Simulation summary

We ran r²SCAN+rVV10 on Sr2Hf3Zn7 in P-3m1 and found that its volume per atom is 22.3 Å^3/atom.
When Ag2SiTe3 in Cc is calculated with r2SCAN, the volume per atom is 30.4 Å^3/atom.
We ran r2SCAN on CsCl-type MgRh and found that its volume per atom is 14.7 Å^3/atom. Measurements on MgRh (Pm-3m) find a volume of 14.88 Å³/atom (diffraction).
We ran r2SCAN on TiTaFe4Al2H in Pmmm and found that its volume per atom is 11.3 Å^3/atom.
When CaGa2SiAs4 in I-42m is calculated with r2SCAN, the volume per atom is 24.8 Å^3/atom.
When BaSrMgWO6 in F-43m is calculated with r2SCAN, the volume per atom is 12.9 Å^3/atom.
We ran PBEsol on LiBa4B3N6 in Im-3m and found that its volume per atom is 16.8 Å^3/atom.
We ran r²SCAN+rVV10 on Th5Bi3 in P63/mcm and found that its volume per atom is 31.8 Å^3/atom.
When CdAl3PbAs5 in P1 is calculated with r2SCAN, the volume per atom is 25.4 Å^3/atom.
We ran r2SCAN on Hf3SiC2 in P63/mmc and found that its volume per atom is 14.5 Å^3/atom.
We ran r²SCAN+rVV10 on Sr8B7O2N11S4 in C2 and found that its volume per atom is 16.5 Å^3/atom.
When TbScPd in I41/amd is calculated with r2SCAN, the volume per atom is 22.2 Å^3/atom.
When Mg13AlTe7Se7 in R3 is calculated with HSEsol, the volume per atom is 29.1 Å^3/atom.
We ran PBEsol on VSeS in Imma and found that its volume per atom is 17.4 Å^3/atom.
When ScTaGe4 in Amm2 is calculated with r2SCAN, the volume per atom is 17.3 Å^3/atom.
We ran HSE06 on CaCu2O4 in I41/a and found that its volume per atom is 10.9 Å^3/atom.
We ran HSE06 on KCuIr2S4 in R3m and found that its volume per atom is 18.3 Å^3/atom.
When TiTa4Si2Sb in I4/mcm is calculated with r2SCAN, the volume per atom is 16.6 Å^3/atom.
We ran r2SCAN on Pd5Te in C2/m and found that its volume per atom is 16.0 Å^3/atom.
When Bi15CuTi15MoO56 in C2 is calculated with r2SCAN, the volume per atom is 12.8 Å^3/atom.
We ran r2SCAN on Y3Os in Pnma and found that its volume per atom is 26.9 Å^3/atom.
When La2N2S in C2/c is calculated with r2SCAN, the volume per atom is 19.1 Å^3/atom.
When ScZr4Ir2Cu3Sn5 in C2 is calculated with r2SCAN, the volume per atom is 20.6 Å^3/atom.
We ran r²SCAN+rVV10 on Ba7Cu2Bi in P4bm and found that its volume per atom is 45.5 Å^3/atom.
We ran r²SCAN+rVV10 on Ba2AgBiO6 in Fm-3m and found that its volume per atom is 14.8 Å^3/atom.
We ran r²SCAN+D4 on BiAuTe in P3m1 and found that its volume per atom is 26.9 Å^3/atom.
We ran r2SCAN on Mg11V10O21 in Cm and found that its volume per atom is 9.6 Å^3/atom.
When Rb2Ge2SiO7 in Cc is calculated with r²SCAN+rVV10, the volume per atom is 15.8 Å^3/atom.
When Rb2La2S3 in R-3m is calculated with r²SCAN+rVV10, the volume per atom is 34.4 Å^3/atom.
When Ca3NiP2 in Pnma is calculated with r2SCAN, the volume per atom is 21.4 Å^3/atom.
We ran HSE06 on Ca4Ti3O10 in P21/c and found that its volume per atom is 11.6 Å^3/atom.
When Ir3Be2Si in P-3m1 is calculated with r2SCAN, the volume per atom is 11.5 Å^3/atom.